DFT results

CuNi₃Pt₄ (I4/mmm) by DFT (PBEsol) => atomic volume 13 Å^3/atom
SrRhO6Br (P312) by DFT (PBEsol) => atomic volume 14 Å^3/atom
Au₆NiV (P4/mmm) by vdW-DF2 => atomic volume 19 Å^3/atom
Lu₂O₃ (lutetia) (Cmcm) by DFT (PBEsol) => atomic volume 12 Å^3/atom [observed: Lu2O3 (I213): volume 13.94 Å³/atom (diffraction)]
Br₆IrZn (P3) by PET-OMAD-S (machine-learned potential) => atomic volume 26 Å^3/atom
Al₂Mn₃PdZr₂ (P3m1), (10-10) in-plane biaxial strain of -1.6% by SevenNet-0 (machine-learned potential) => atomic volume 16 Å^3/atom
CTe2 (Cmce), at 3 GPa by vdW-DF-C09 => atomic volume 25 Å^3/atom
ordered Hf₀.₅Zr₀.₅CuGa (P-6m2), P-6m2 chemical order, 50% hetero-pairs by r2SCAN+rVV10 => atomic volume 16 Å^3/atom
ZnO (zinc(II) oxide) (P3m1) by r2SCAN meta-GGA => atomic volume 12 Å^3/atom [observed: ZnO (P63mc): volume 11.90 Å³/atom (293 K, diffraction)]
AuBr₂Cs₂I₃ (P-1) by r2SCAN meta-GGA => atomic volume 45 Å^3/atom
Ag₅Au₂ (C2/m) by EAM (force field) => atomic volume 17 Å^3/atom
Ta4V6GeSi (P-3m1) by DFT (PBEsol) => atomic volume 14 Å^3/atom
BaTl2Se2O8 (R-3m) by r2SCAN meta-GGA => atomic volume 17 Å^3/atom
Cd3SSe2 (P3m1) by Stillinger-Weber (force field) => atomic volume 27 Å^3/atom
CsO₈ScSe₂ (P-3m1) by GAM => atomic volume 20 Å^3/atom
AgAuCl₅FRb₂ (Fmm2) by DFT (PBEsol) => atomic volume 26 Å^3/atom
TiTa2Ge6 (C222) by r2SCAN meta-GGA => atomic volume 16 Å^3/atom
B20 manganese monosilicide (P2₁3), +0.5% [001] uniaxial strain by DFT (PBEsol) => atomic volume 11 Å^3/atom [observed: unstrained MnSi (P213): volume 11.82 Å³/atom (diffraction)]
ErRbS₂ (R-3m), +2% [1-100] uniaxial strain by DFT (PBEsol) => atomic volume 26 Å^3/atom [observed: unstrained ErRbS2 (R-3m): volume 26.67 Å³/atom (293 K, diffraction)]
CaKO₆Ta₂ (Fm-3m) by r2SCAN meta-GGA => atomic volume 13 Å^3/atom
Mg₂N₄SiTi (Pmn2₁), (001) in-plane biaxial strain of +0.5% by r2SCAN meta-GGA => atomic volume 12 Å^3/atom
ordered Cs₀.₅Rb₁.₅CuSn (Pm) by DFT (PBEsol) => atomic volume 38 Å^3/atom
PtRhNi (P3m1) by r2SCAN meta-GGA => atomic volume 14 Å^3/atom
Ag₂O₃SeSiSr (P1) by r2SCAN meta-GGA => atomic volume 17 Å^3/atom